{"compound": "MgAl2Se4", "space_group": "I-4", "method": "r2SCAN+rVV10", "calculated band gap [eV]": 3.3}
{"compound": "AlBCaO4", "space_group": "#37", "method": "HSE", "calculated band gap [eV]": 6.6}
{"compound": "CNbScSn", "space_group": "#164", "method": "HSE", "calculated band gap [eV]": 0.0}
{"compound": "KLi3Pa2Se6", "space_group": "C2/m", "method": "HSE", "calculated band gap [eV]": 2.1}
{"compound": "MnPo4SiTl2", "space_group": "#121", "method": "HSE", "calculated band gap [eV]": 0.5}
{"compound": "AgIrO8S2", "space_group": "#12", "method": "HSE", "calculated band gap [eV]": 3.6}
{"compound": "DL-alanine (C3H7NO2)", "method": "HSE", "calculated band gap [eV]": 6.9}
{"compound": "calcium silicon nitride (CaSiN2)", "space_group": "#122", "lab value": "CaSiN2 (Pbca): optical gap 4.5 eV (at an unstated temperature, by diffuse reflectance)", "method": "HSE", "calculated band gap [eV]": 5.4}